Calculations on gallium incorporated on the silicon sublattice in PbSiGe₂ (P4̄m2) (25% Ga-doped) with GGA-PBEsol yield a N(E) within ~0.4 eV of EF of 0.217 states/eV per atom.
Calculations on the Al₄GaPSb₄(112̄0) surface (R3m) (t_film = 8.5 Å) with MACE-MPA-0+D3(BJ) (machine-learned potential) yield a surface energy γ of 0.67 J m-2.
Calculations on the (0 1 0) facet of tsumgallite (HGaO₂) (t_film = 6.0 Å) with GGA-PBEsol yield an ionisation energy of 7.43 eV.
With LDA, we obtain for the Zr₂Si(1 0 1) surface (I4/mcm) (t_film = 10.3 Å) a N(E) within ~0.2 eV of EF of 0.802 states/eV per atom.
Calculations on magnesium incorporated on the indium sublattice (site 1 of 2) in AlGa₂In₂P₅ (Cm) (1 of 6 replaced) with r²SCAN yield a lattice parameter a of 13.20 Å, a lattice parameter b of 3.942 Å, a c of 9.784 Å, an average distance from the dopant site to its 4 nearest neighbors of 2.503 Å and a lattice volume change on a per-atom basis of -0.468 %.
Calculations on rock-salt ZnO (Fm-3m) with GGA-PBEsol yield a cell volume per atom of 9.8 Å³ per atom. In the lab, ZnO (P63mc) shows a volume of 11.90 Å³/atom (293 K, diffraction).
With rev-vdW-DF2, we obtain for Ni₃Cl₅Br (Cm) (remark: doubtful) an electron effective mass m* of 1.17 m_0.
With HSEsol, we obtain for lead incorporated on the strontium sublattice in Ti₂SrBaO₆ (P4mm) (1 of 4 replaced) a calculated widest gap in the density of states around EF of 3.253 eV and a calculated highest occupied to lowest unoccupied eigenvalue gap of 3.253 eV. Experimentally, Ba0.5Sr0.5TiO3 (alloy, Pm-3m) has an optical gap of 3.05 eV (film, spin-coated at 5500 rpm on Si, annealed at 850 C, Tauc plot from reflectance).
With MS2, we obtain for the (100) surface of SnGe (Fmmm) (5.5 Å film) an E_vac − EF of 4.12 eV.
With LDA, we obtain for the Zr₂CO(101̄0) surface (R3̄m) (t_film = 5.7 Å) an E_vac − EF of 4.15 eV.
Calculations on iridium incorporated on the nickel sublattice in SnNiTi (I4̄m2) (+0.75% biaxial strain in the (001) plane, 1/8 doping) with vdW-DF2 (remark: doubtful: it includes the strain energy of another functional's geometry) yield a ΔE_sub of 0.00 eV.
With HSE, we obtain for ordered ZnSe₀.₅Te₀.₅ (P3m1) a calculated Eg of 1.51 eV. As measured, ZnSe0.5Te0.5 (alloy, F-43m) has a band gap of 2.12 eV.